crystal & space group & system & experimental value & theory & remark & result \\
\hline
Pt3CoZr2Si4 & P-4m2 & - & - & PBEsol & doubtful & max. atomic spin moment ms 0.159 μ_B \\
Bi2Y6Sb3Te & P-1 & - & - & HSE06 & - & density of electronic states g(E) within roughly 0.4 eV on either side of the Fermi level 0.184 states/eV per atom \\
La2PTe(11-20) surface & R3m & 12.7-Å-thick slab & - & HSE06 & - & work function φ 2.73 eV \\
Pt14RhW & P4/mmm & neutral missing Pt atom (VPt) (site 2 of 5), periodic cell with 32 atoms & - & rMS-RPBEl & - & density of electronic states g(E) within roughly 0.4 eV on either side of the Fermi level 1.188 states/eV per atom \\
Ga5Co & I4/mcm & Ga-site Al (AlGa) (2-fold site), 1 in every 20 substituted & - & BEEF-vdW & - & density of electronic states g(E) within roughly 0.4 eV on either side of the Fermi level 0.414 states/eV per atom \\
VNb8Be6 & Pm & distant dopant pair & - & HISS & - & density of electronic states g(E) within roughly 0.4 eV on either side of the Fermi level 0.737 states/eV per atom \\
L12 FeNi3 & Pm-3m & - & ordered moment = 2.97 μB (for Fe, neutron diffraction) & PBEsol & - & density of electronic states g(E) within roughly 0.4 eV on either side of the Fermi level 0.863 states/eV per atom; electron spin polarization in an energy window around EF -58.06 %; max. atomic spin moment ms 2.876 μ_B \\
AlGaPtSc & Cmc2_1 & Al-site Cd (CdAl), 1 in every 8 substituted & - & PET-OMat-S (machine-learned potential) & - & ΔE_sub 1.18 eV \\
In2GaAl5As8 & Pm & Zn substituting for Al (site 5 of 5), 1 in 10 & - & PBEsol & - & ΔE_sub 1.04 eV \\
HgCd2S2Se & Cmc2_1 & Hg-site Ga (GaHg), 1 in every 6 substituted & - & HSE06 & doubtful: it includes the strain energy of another functional's geometry & ΔE_sub -0.05 eV \\
PtHf2S6 & C2/m & - & - & r2SCAN+D3(BJ) & - & average volume per atom 21.1 A^3/atom \\
In2V3HfC2(11-20) surface & P3m1 & 7.6-Å-thick slab & - & PBEsol & - & work function φ 3.71 eV \\
HgZn2SSe2 & Cm & (010) surface, 6.0 Å film & - & WC & - & electron affinity (EA) 3.79 eV \\
HgTl & Pm-3m & (110) surface, 8.0 Å film & - & r2SCAN+SOC & - & work function φ 3.94 eV \\
GaNiV4C2 & P-6m2 & Ga-site Al (Al(Ga)), 1 in every 4 substituted & - & TM & doubtful: it includes the strain energy of another functional's geometry & ΔE_sub 0.16 eV \\
Cr2CaSrO8(1 0 0) surface & I-4m2 & 11.1-Å-thick slab & - & HSE06 & - & computed minimum direct band gap 4.035 eV \\
Zn2BeTe3(1 0 0) surface & Imm2 & 6.3-Å-thick slab & - & r2SCAN+rVV10 & - & computed band-gap energy 1.89 eV \\
ordered Cd0.75Hg0.25Te & Amm2 & Te-site As (AsTe) (next to 4 Cd), 1 in every 16 substituted & - & HSE06 & doubtful: it includes the strain energy of another functional's geometry & ΔE_sub 1.89 eV \\
AgLaSeTe(11-20) surface & R-3m & 7.1-Å-thick slab & - & r2SCAN & - & E_vac − E_VBM 4.62 eV \\
CuK2Sb & Cmcm & - & - & r2SCAN & - & cell length a 10.53 Å; length of lattice vector b 7.926 Å; cell parameter along the c axis 6.231 Å \\
Al2AsBi(1 1 0) surface & I-42d & 10.6-Å-thick slab & - & LDA & - & computed minimum direct band gap 0.996 eV \\
In2PSb & C2 & (100) surface, 17.5 Å film & - & vdW-DF3-opt2 & doubtful: it includes the strain energy of another functional's geometry & E_surf 0.61 J/m2 \\
BiNb4Sc4As3 & Amm2 & - & - & r2SCAN & - & ΔHf -0.82 eV per atom \\
Sn3Rh4Ca2Sb & C222 & - & - & r2SCAN & - & density of electronic states g(E) within roughly 0.4 eV on either side of the Fermi level 0.479 states/eV per atom \\
Co6Fe5Mn & C2/m & - & - & PBEsol & - & cell length a 6.875 Å; length of lattice vector b 11.91 Å; cell parameter along the c axis 3.969 Å \\
Mg2Cd2Se3Te & R3m & - & - & r2SCAN+D3(BJ)-ATM & - & me* 0.16 mₑ \\
Ir6FeTa & Pmma & - & - & PBEsol+DMFT & not the ground state & long-time d-shell moment in the paramagnet (maximum over sites) 2.184 μ_B; maximum short-time (τ = 0) d-shell moment 2.608 μ_B \\
CoMn2O6 & P-31m & 2D slab, number of layers: 1 & - & HSE03 & - & E_vac − E_VBM 9.48 eV \\
RhIr6Mo & P-6m2 & neutral interstitial N atom (N(i)), periodic cell with 24 atoms & - & PBEsol & - & density of electronic states g(E) within roughly 0.4 eV on either side of the Fermi level 0.893 states/eV per atom \\
AuMn3Ta2 & P6_3/mmc & - & - & SCAN+rVV10 & - & computed band-gap energy 0.00 eV \\
CoMn & Pmma & - & - & vdW-DF3-opt2 & - & computed band-gap energy 0.00 eV \\
CrNi5Cu2 & I4/mmm & - & - & r2SCAN+rVV10 & - & density of electronic states g(E) within roughly 0.4 eV on either side of the Fermi level 0.917 states/eV per atom; electron spin polarization in an energy window around EF -5.32 %; max. atomic spin moment ms 2.386 μ_B \\